Calculations on MgRu2P in Fm-3m with r2SCAN meta-GGA yield a V/N of 12.8 Å³ per atom.
Calculations on Rb2CaF4 in I4/mmm, no. 139 with r2SCAN meta-GGA yield a V/N of 19.6 Å³ per atom.
With HSE06+D3, we obtain for GeAsSe in Pnna, no. 52 a V/N of 24.0 Å³ per atom. In experiments on it, the volume is 24.94 Å³/atom (diffraction).
With r2SCAN meta-GGA, we obtain for HgGaAlS4 in I-4, no. 82 a V/N of 22.9 Å³ per atom.
With r2SCAN meta-GGA, we obtain for Pd5Pb2 in P4/mmm, no. 123 a V/N of 18.3 Å³ per atom.
Calculations on cesium tetraperoxotungstate in P2_1/c, no. 14 with r²SCAN+rVV10 yield a V/N of 17.3 Å³ per atom.
Calculations on Cs2TaNiS4 in C2/c, no. 15 with r²SCAN+rVV10 yield a V/N of 29.8 Å³ per atom.
Calculations on HgZnSe2 in P-4m2, no. 115 with r²SCAN+rVV10 yield a V/N of 25.5 Å³ per atom.